an optimally tuned hybrid (PBE-based) predicts that HfSiO4 [I41/amd, no. 141] has an optimally tuned αSR of 31.9 % and a spatial spread of the Wannier orbital on which the hybrid functional is tuned of 0.98 Å².

r2SCAN+rVV10 gives La2Cu2O5 [C2/c, no. 15] a magnetization M of 0.00 μ_B/atom.

r2SCAN+U gives Li2Co3MnO6 [C2/m, no. 12] a computed lowest direct bandgap of 1.29 eV.

HSE predicts that Ra2CaBr6 [P21/c, no. 14] has a computed lowest direct bandgap of 5.44 eV.

GGA-PBEsol gives Lu7Cr5O18 [P21/c, no. 14] (compare: mixture) an electronic band gap from the PBE functional revised for solids (PBEsol) of 1.34 eV.

GGA-PBE gives CsBiO2 [C2/c, no. 15] a cell volume per atom of 26.2 Å3/atom.

r²SCAN gives Ba3Nb2Tc2O12 [Amm2, no. 38] a cell volume per atom of 13.7 Å3/atom.

GGA-PBE predicts that Cs2CuAlCl6 [I-42m, no. 121] has a mass per unit volume of 2.43 g/cm³, a formation energy ΔEcp relative to the most competing phases of 33 meV atom⁻¹ and an atomisation energy per atom of 3.28 eV/atom.

r²SCAN predicts that LaGdRhTe3 [Cmcm, no. 63] has a modulus of rigidity (G) of 18 GPa and a Young's modulus of elasticity of 48 GPa.

r²SCAN gives Ho3Ir2Cu4Si6 [I4/mmm] a mass per unit volume of 9.16 g/cm³, a formation energy ΔEcp relative to the most competing phases of 3 meV atom⁻¹ and an electronic density of states at the Fermi level N(EF) of 0.26 per eV per atom.

r2SCAN+U predicts that Mg2FeO4 [C2/c, no. 15] has a magnetization M of 0.00 μ_B/atom.

In experiments on RuP4 (P-1), the volume is 15.44 Å³/atom (diffraction). r2SCAN+rVV10 gives RuP4 [C2/c, no. 15] a cell volume per atom of 15.5 Å3/atom.

r²SCAN predicts that TlOs(PO4)2 [P-3, no. 147] has a largest atom-resolved magnetic moment of 1.34 Bohr magnetons, a Js of 0.00 T and an energy advantage of parallel spin alignment over the best alternative arrangement of -25 meV per magnetic atom.

r²SCAN gives CaBe(CO3)2 [P-4, no. 81] a magnetization M of 0.00 μ_B/atom.

Measurements on Sm2O3 (C2/m) find a volume of 14.97 Å³/atom (diffraction). HSE predicts that B-type Sm2O3 has a cell volume per atom of 14.9 Å3/atom.

GGA-PBE gives ThUB8 [Cmmm] a ΔHf of -0.55 eV/atom.